Calculations on H1 Li4 N1 (space group I4₁/a, #88) with HSE06@PBE yield a calculated electronic band gap of 3.16 eV. With MACE-MPA-0 (machine-learned potential), we obtain for a neutral Va_Al center (next to 6 Al and 6 Ti) in Al2 C4 Ta3 Ti3 (space group P3m1, #156) (48-atom host supercell, chemical potentials taken from the elemental phases) an E_f of 2.28 eV. With r2SCAN, we obtain for a thin film exposing the (112̄0) face of Zr (roughly 8 angstroms thick) an electronic density of states near the Fermi level (within about 0.2 eV) of 0.969 states/eV per atom. Calculations on a neutral Va_Ba center in ThCr2Si2-type BaRh₂As₂ (space group I4/mmm, #139) (25-atom host supercell, chemical potentials taken from the elemental phases) with r2SCAN (remark: doubtful: it includes the strain energy of another functional's geometry) yield an E_f of 2.34 eV. With PBEsol, we obtain for the (110) surface of β-ThCl₄ (t_film = 9.0 Å) a calculated electronic band gap of 3.74 eV. With MACE-MPA-0 (machine-learned potential), we obtain for O3 Sc2 (space group R3̄c, #167) a C44 of 84.86 GPa, a ν_VRH of 0.282, a speed of sound (longitudinal, polycrystalline) of 8.461 km/s, a polycrystalline transverse sound velocity of 4.661 km/s and a Debye temperature from elastic wave velocities of 676.4 K. Experimentally, O3 Sc2 (Ia-3) has a Poisson's ratio of 0.288 (polycrystal, 99.8% dense, ultrasonic pulse-echo), a longitudinal speed of sound of 8.803 km/s (polycrystal, 99.8% dense, ultrasonic pulse-echo) and a transverse speed of sound of 4.801 km/s (polycrystal, 99.8% dense, ultrasonic pulse-echo). Calculations on a neutral O vacancy (next to 2 Zr) in Pb2ZrTiO6 (space group Pmm2) (30-atom cell, from the pure elements) with MACE-MPA-0+D3(BJ) (machine-learned potential) yield an E_f of 5.26 eV. With HSE06, we obtain for a neutral S_Mo center in Mo1 Rb4 S4 (space group P4̄3m, #215) (36-atom supercell) a calculated HOMO-LUMO energy gap ΔE_HL of 0.967 eV, a total spin magnetic moment of the cell of 4 μ_B and a maximum atom-resolved spin moment of 0.852 μ_B. Calculations on the (0001) surface of AuAg2 (space group P-3m1) (14.5 Å film) with r2SCAN (remark: doubtful: it includes the strain energy of another functional's geometry) yield an E_surf of 0.99 J m-2. Calculations on Se4 Ta1 Ti1 (space group P6̄m2, #187) with optB88-vdW yield an electronic density of states near the Fermi level (within about 0.4 eV) of 0.595 states/eV per atom. Calculations on a 2D sheet of In1 Sb1 Se3 (space group R3m, #160) (1-layer) with rVV10 (remark: doubtful) yield an E_vac − E_VBM of 5.57 eV. Calculations on the (100) surface of Al1 In2 N3 (space group Cmc2₁, #36) (t_film = 15.4 Å) with PBE yield a mean distance to the closest neighbouring atom of 1.987 angstrom, an extent of the slab's atomic coordinates along the surface normal of 13.50 angstrom and a closest atom–atom distance of 1.889 angstrom. With PBE, we obtain for the (001) surface of GeSiO4 (space group P21/c) (9.4 Å film) a mean distance to the closest neighbouring atom of 1.738 angstrom, an extent of the slab's atomic coordinates along the surface normal of 8.885 angstrom and a closest atom–atom distance of 1.641 angstrom. Calculations on the (112̄0) surface of Cd2 Hg2 S3 Se1 (space group P3m1, #156) (t_film = 10.7 Å) with HSE06 yield a calculated lowest direct bandgap of 2.076 eV. With PBEsol, we obtain for the (11-20) surface of WP (space group P-6m2) (8.0 Å film) a workfunction of 4.74 eV. Calculations on Ge1 O16 Si4 Sn2 Zr1 (space group Fmmm, #69) with PBE0@PBE yield a calculated electronic band gap of 5.05 eV. Calculations on the (001) surface of Al4 Ge1 O8 (space group C2/m, #12) (t_film = 15.2 Å) with MACE-MPA-0 (machine-learned potential) yield an E_surf of 1.26 J m-2. With LDA, we obtain for Bi7 Sb1 (space group Pm, #6) (intermediate pair) (remark: doubtful) an electronic density of states near the Fermi level (within about 0.4 eV) of 0.177 states/eV per atom. Calculations on a thin film exposing the (110) face of Cu1 Y1 (roughly 7 angstroms thick) with LDA yield a workfunction of 3.44 eV. With PET-OMAD-S (machine-learned potential), we obtain for Cl2 Cs1 I2 K3 (space group I4/mmm, #139) an average volume per atom of 40.3 A^3/atom. Calculations on a neutral O vacancy (4-fold site) in La2O3 (space group C2/m) (under -2.4% of biaxial strain in the (10-10) plane, 30-atom cell, O-rich) with LDA yield an E_f of 7.06 eV. With HSE06, we obtain for the (100) surface of OsRuAl4 (space group C2/m) (16.7 Å film) (remark: doubtful: the k-mesh, or the interpolation on it, may be too coarse) a workfunction of 2.86 eV. Calculations on the (001) surface of Ge1 Mo1 Si1 (space group Cmcm, #63) (t_film = 11.6 Å) with PBE yield a workfunction of 4.21 eV. With PBEsol, we obtain for a (001) film of TiSi2 (about 8 Å thick) a workfunction of 3.80 eV.